formula, symmetry, theory, average volume per atom [A^3/atom], experiment
TiCo2Pd, P4mm, MACE-MPA-0 (machine-learned potential), 13.3, -
Ir2La, No. 227, DFT-PBEsol, 18.6, volume 18.92 Å³/atom (diffraction)
ferroelectric orthorhombic O2Zr, -, DFT-PBEsol, 11.2, volume 11.28 Å³/atom (diffraction)
Si4VW3, No. 25, DFT-PBEsol, 14.3, -